Simulation summary

Formula & Symmetry & Case & Theory & Result & experiment \\
\hline
ThRu2Si2 & I4/mmm & - & PBEsol & energy of formation -0.96 eV per atom & - \\
Li$_{2}$CuTeS$_{3}$I & Cm & - & PBEsol & hole mass (harmonic mean over directions) 0.771 m_e & - \\
Rh2O3(II)-type In$_{2}$O$_{3}$ & - & - & r2SCAN & volume 12.4 Å³ per atom & In2O3 (R-3c): volume 12.61 Å³/atom (diffraction) \\
RuCo$_{2}$Ni$_{3}$Si$_{3}$ & Amm2 & with the lattice vectors of RuPd$_{2}$Ni$_{3}$Si$_{3}$ & PBEsol & net moment 0.15 μB per atom & - \\
TaSiC$_{2}$ & P6$_{3}$mc & - & PET-OMat-S (machine-learned potential) & bulk modulus 190 GPa & - \\
CeTiO$_{2}$S & P4/mmm & - & MACE-MPA-0 (machine-learned potential) & elastic constant C44 18.14 GPa; Poisson's ratio (Hill average) 0.360 & - \\
ordered Sc$_{0.25}$Ga$_{0.25}$Al$_{0.5}$N & Pm & (001) plane strained biaxially by +0.8% & LDA & hole mass (harmonic mean over directions) 3.617 m_e & - \\
NaO & Immm & (010) plane strained biaxially by -2.4% & PBE & static permittivity 4.9 & - \\
Tb$_{2}$Co$_{3}$Ge$_{5}$ & C2/c & - & PBE & volume 16.4 Å³ per atom & - \\
ordered Sn$_{0.5}$Si$_{0.5}$PbO$_{4}$ & Cmm2 & - & PBEsol & density 8.043 g/cm³; mean distance to the nearest neighbour 1.933 Å; lattice constant a 6.657 Å; lattice constant b 6.680 Å; lattice constant c 6.399 Å; mean distance from the Pb site to its 6 nearest neighbours 2.164 Å & - \\
Ge & I4/mmm & - & PET-OMAD-S (machine-learned potential) & shear modulus (Hill average) 28.49 GPa; Young's modulus (Hill average) 73.32 GPa; elastic constant C11 87.16 GPa; elastic constant C12 43.96 GPa; elastic constant C13 35.46 GPa; elastic constant C33 113.8 GPa & Ge (Fd-3m): shear modulus 56.4 GPa (isotropic-solid value), Young's modulus 132 GPa \\
ordered Ga$_{0.2}$Al$_{0.8}$P & I-4 & - & RPBE & computed band gap 1.73 eV & - \\